DFT results

crystal & symmetry & system & measured & method & remark & result \\
\hline
Co6Cu & R-3m & -2% (0001) biaxial strain & - & PBEsol & - & a-axis lattice constant 2.406 Å; unit-cell parameter c 42.84 Å; mass density 9.674 g/cc; average distance from each atom to its closest neighbor 2.406 Å; minimum distance from Co to its nearest neighbors 2.406 Å; maximum distance from Co to its first-shell neighbors 2.531 Å \\
SnSe & - & atomically thin sheet & - & PBEsol & - & a-axis lattice constant 4.231 Å; b-axis lattice constant 4.238 Å; average distance from each atom to its closest neighbor 2.684 Å; z_max − z_min of the atomic positions 2.708 Å \\
CoCuIn2 & P-6m2 & - & - & PBEsol & - & a-axis lattice constant 3.032 Å; unit-cell parameter c 8.194 Å; mass density 8.966 g/cc; average distance from each atom to its closest neighbor 2.666 Å; minimum distance from Cu to its nearest neighbors 2.753 Å; maximum distance from Cu to its first-shell neighbors 3.032 Å \\
ScInSi2O7 & C2 & -2% (001) biaxial strain & - & PBEsol & - & a-axis lattice constant 6.439 Å; b-axis lattice constant 8.410 Å; unit-cell parameter c 4.806 Å; mass density 4.277 g/cc; average distance from each atom to its closest neighbor 1.714 Å; minimum distance from Sc to its nearest neighbors 2.063 Å \\
GdIr4Cu2Zn6 & Immm & - & - & PBE+U & - & a-axis lattice constant 5.567 Å; b-axis lattice constant 8.494 Å; unit-cell parameter c 8.625 Å \\
MoSTe & P3m1 & -1% biaxial strain in the (0001) plane & - & PBE+D3(BJ) & - & a-axis lattice constant 3.287 Å; unit-cell parameter c 25.84 Å; mass density 7.024 g/cc; average distance from each atom to its closest neighbor 2.533 Å; minimum distance from S to its nearest neighbors 2.406 Å; maximum distance from S to its first-shell neighbors 2.430 Å \\
NiFe & Pm-3m & at 2.5 GPa & NiFe (tetrataenite, P4/mmm) at ambient pressure: density = 8.28 g/cm³ & PBE & - & a-axis lattice constant 2.845 Å; mass density 8.262 g/cc; average distance from each atom to its closest neighbor 2.464 Å; minimum distance from Ni to its nearest neighbors 2.464 Å; maximum distance from Ni to its first-shell neighbors 2.464 Å; volume change -1.372 % \\
ordered Cd0.5Zn0.5S0.5Se0.5 & Cm & - & - & PBE & - & a-axis lattice constant 15.27 Å; b-axis lattice constant 4.102 Å; unit-cell parameter c 9.845 Å; mass density 4.839 g/cc; average distance from each atom to its closest neighbor 2.446 Å; lattice angle β of the conventional cell 105.4 degrees \\
BaH2 & P6_3/mmc & - & BaH2 (Pnma): density = 4.21 g/cm³ (298 K) & r²SCAN & - & a-axis lattice constant 4.435 Å; unit-cell parameter c 5.984 Å; mass density 4.539 g/cc; average distance from each atom to its closest neighbor 2.696 Å; smallest separation between any barium atom and another atom 2.561 Å \\
ScIrSi3 & I4mm & uniaxially strained by +1.5% along [110] & - & PBEsol & - & a-axis lattice constant 4.075 Å; unit-cell parameter c 9.744 Å; mass density 6.600 g/cc; average distance from each atom to its closest neighbor 2.434 Å; minimum distance from Si to its nearest neighbors 2.279 Å; maximum distance from Si to its first-shell neighbors 2.504 Å \\
TaMn3Zn4 & Cmmm & +0.75% (100) biaxial strain & - & PBEsol & - & a-axis lattice constant 7.137 Å; b-axis lattice constant 11.01 Å; unit-cell parameter c 2.745 Å; mass density 9.348 g/cc; average distance from each atom to its closest neighbor 2.587 Å; minimum distance from Ta to its nearest neighbors 2.604 Å \\
CrZrCN & R3m & - & - & PBEsol & not the ground state & a-axis lattice constant 3.142 Å; unit-cell parameter c 14.60 Å; mass density 6.753 g/cc; average distance from each atom to its closest neighbor 2.136 Å; minimum distance from C to its nearest neighbors 2.077 Å; maximum distance from C to its first-shell neighbors 2.282 Å \\
PdNiGeSi & Pmn21 & - & - & PBE & - & a-axis lattice constant 3.414 Å; b-axis lattice constant 5.612 Å; unit-cell parameter c 6.043 Å; mass density 7.625 g/cc; average distance from each atom to its closest neighbor 2.394 Å; minimum distance from Si to its nearest neighbors 2.352 Å \\
BaCaGa4O8 & Imm2 & -1% biaxial strain in the (001) plane & BaCaGa4O8 (Imm2): a = 8.254, b = 9.208, c = 5.161 Å (293 K, diffraction, on the paper's own axes) & PBEsol & - & a-axis lattice constant 8.112 Å; b-axis lattice constant 9.066 Å; unit-cell parameter c 5.201 Å; mass density 5.073 g/cc; average distance from each atom to its closest neighbor 1.943 Å; minimum distance from Ga to its nearest neighbors 1.839 Å \\
RuO4 & C2/c & +1.5% (100) biaxial strain & unstrained RuO4 (monoclinic, C2/c): density = 3.29 g/cm³ (relative density) & r²SCAN+D3(BJ) & - & a-axis lattice constant 9.098 Å; b-axis lattice constant 4.372 Å; unit-cell parameter c 8.395 Å; mass density 3.690 g/cc; average distance from each atom to its closest neighbor 1.689 Å; minimum distance from Ru to its nearest neighbors 1.688 Å \\
ideal beta-cristobalite SiO2 & - & - & a = 7.17 Å (β-cristobalite, cubic cell description), density = 2.19 g/cm³ (β-cristobalite) & PBEsol & - & a-axis lattice constant 7.435 Å; mass density 1.942 g/cc; average distance from each atom to its closest neighbor 1.610 Å; minimum distance from Si to its nearest neighbors 1.610 Å; maximum distance from Si to its first-shell neighbors 1.610 Å \\
ordered Sc0.5In0.5N & R-3m & - & - & PBE & - & a-axis lattice constant 3.283 Å; unit-cell parameter c 15.75 Å; mass density 6.364 g/cc; average distance from each atom to its closest neighbor 2.285 Å; minimum distance from Sc to its nearest neighbors 2.264 Å; maximum distance from Sc to its first-shell neighbors 2.264 Å \\
In7N2P3As2 & Cm & -1.5% (010) biaxial strain & - & PBEsol & - & a-axis lattice constant 13.07 Å; b-axis lattice constant 4.065 Å; unit-cell parameter c 11.76 Å; mass density 5.732 g/cc; average distance from each atom to its closest neighbor 2.371 Å; minimum distance from As to its nearest neighbors 2.571 Å \\
ordered W0.5Mo0.5O3 & Pmm2 & +1% (010) biaxial strain & - & PBEsol & - & a-axis lattice constant 3.807 Å; b-axis lattice constant 7.471 Å; unit-cell parameter c 3.984 Å; mass density 5.506 g/cc; average distance from each atom to its closest neighbor 1.822 Å; minimum distance from Mo to its nearest neighbors 1.718 Å \\
ZrTe2 & P-3m1 & - & a = 3.94 Å (CdI2 type), density = 6.38 g/cm³ & PBE+D3(BJ) & - & a-axis lattice constant 3.866 Å; unit-cell parameter c 6.518 Å; mass density 6.820 g/cc; average distance from each atom to its closest neighbor 2.881 Å \\
ordered In0.5Ga0.5Se0.5Te0.5 & P-6m2 & +0.5% (0001) biaxial strain & - & PBE+D3(BJ) & - & a-axis lattice constant 4.065 Å; unit-cell parameter c 16.64 Å; mass density 5.454 g/cc; average distance from each atom to its closest neighbor 2.649 Å; minimum distance from Se to its nearest neighbors 2.567 Å; maximum distance from Se to its first-shell neighbors 2.567 Å \\
purple plague (AuAl2) & Fm-3m & - & a = 5.99 Å (C1 (fluorite or antifluorite type)), density = 7.71 g/cm³ (fcc, X-ray density from lattice constant) & PBEsol & - & a-axis lattice constant 6.000 Å; mass density 7.715 g/cc; average distance from each atom to its closest neighbor 2.598 Å \\
monoclinic Cr3Te4 & - & -1% (010) biaxial strain & Cr3Te4 (monoclinic, C2/m): a = 14.02, b = 3.94, c = 6.87 Å (powder XRD, on the paper's own axes) & PBE & - & a-axis lattice constant 13.96 Å; b-axis lattice constant 4.031 Å; unit-cell parameter c 6.901 Å; mass density 6.466 g/cc; average distance from each atom to its closest neighbor 2.743 Å; minimum distance from Te to its nearest neighbors 2.712 Å \\
CuAu-ordered InGaSb2 & P-4m2 & - & - & PBEsol & - & a-axis lattice constant 4.462 Å; unit-cell parameter c 6.340 Å; mass density 5.632 g/cc; average distance from each atom to its closest neighbor 2.706 Å \\
In4AlGaAs4Sb2 & P3m1 & uniaxially strained by -0.8% along [1-100] & - & PBEsol & - & a-axis lattice constant 4.302 Å; unit-cell parameter c 21.14 Å; mass density 5.356 g/cc; average distance from each atom to its closest neighbor 2.576 Å; minimum distance from In to its nearest neighbors 2.633 Å; maximum distance from In to its first-shell neighbors 2.825 Å \\
Co3NiSi8 & Cmmm & - & - & PBEsol & - & a-axis lattice constant 7.539 Å; b-axis lattice constant 10.64 Å; unit-cell parameter c 3.758 Å; mass density 5.068 g/cc; average distance from each atom to its closest neighbor 2.294 Å \\
ordered Hf0.5Ti0.5Br2.5Cl1.5 & P1 & +1.5% (001) biaxial strain & - & PBE+D3(BJ) & - & a-axis lattice constant 6.294 Å; b-axis lattice constant 6.455 Å; unit-cell parameter c 7.583 Å; mass density 4.093 g/cc; average distance from each atom to its closest neighbor 2.416 Å; minimum distance from Cl to its nearest neighbors 2.191 Å \\
BaPdF4 & I4/mcm & -2.25% (110) biaxial strain & unstrained BaPdF4 (KBrF4 type, I4/mcm): a = 6.12, c = 10.981 Å, density = 5.16 g/cm³ (X-ray) & PBE & - & a-axis lattice constant 6.283 Å; unit-cell parameter c 10.77 Å; mass density 5.002 g/cc; average distance from each atom to its closest neighbor 2.106 Å; minimum distance from Pd to its nearest neighbors 1.991 Å; maximum distance from Pd to its first-shell neighbors 1.995 Å \\
TaCo & Pm-3m & - & - & PBEsol & - & a-axis lattice constant 3.032 Å; mass density 14.29 g/cc; average distance from each atom to its closest neighbor 2.626 Å \\
ZrTi2CrC4 & C2/m & +1% (001) biaxial strain & - & PBEsol & - & a-axis lattice constant 10.26 Å; b-axis lattice constant 3.118 Å; unit-cell parameter c 5.256 Å; mass density 5.748 g/cc; average distance from each atom to its closest neighbor 2.137 Å; minimum distance from Ti to its nearest neighbors 2.114 Å \\
ZrMoN2 & P3m1 & - & - & r²SCAN & - & a-axis lattice constant 2.986 Å; unit-cell parameter c 17.33 Å; mass density 8.013 g/cc; average distance from each atom to its closest neighbor 2.231 Å; minimum distance from Mo to its nearest neighbors 2.199 Å; maximum distance from Mo to its first-shell neighbors 2.209 Å \\
CoNiTi2O6 & R3 & - & - & r²SCAN & not the ground state & a-axis lattice constant 5.041 Å; unit-cell parameter c 13.78 Å; mass density 5.083 g/cc; average distance from each atom to its closest neighbor 1.903 Å; minimum distance from O to its nearest neighbors 1.868 Å; maximum distance from O to its first-shell neighbors 2.165 Å \\